Simulation summary

Task: estimate the r2SCAN meta-GGA result for PtPdNi2 in Cmmm.
Answer: volume 13.0 Å³/atom

Task: estimate the AM05 result for CuGaTeS in Cc.
Answer: volume 22.3 Å³/atom

Q: What does DFT (PBEsol) give for V3Pd in Cmmm?
A: The volume is 13.3 Å³/atom.
When V3Pd (Pm-3n) is measured, the volume is 13.96 Å³/atom (diffraction).

Task: estimate the DFT (PBEsol) result for Rh2CuAl2 in P3m1.
Answer: volume 14.7 Å³/atom

Q: What does DFT (PBEsol) give for CuPt-type InAlP2?
A: The volume is 22.8 Å³/atom.

Q: What does vdW-DF2 give for TiIrZnCu in F-43m?
A: The volume is 15.1 Å³/atom.

Task: estimate the TM result for TiPd2 in Immm.
Answer: volume 15.0 Å³/atom

Q: What does DFT-LDA give for GaB3As3Sb in P3m1?
A: The volume is 16.4 Å³/atom.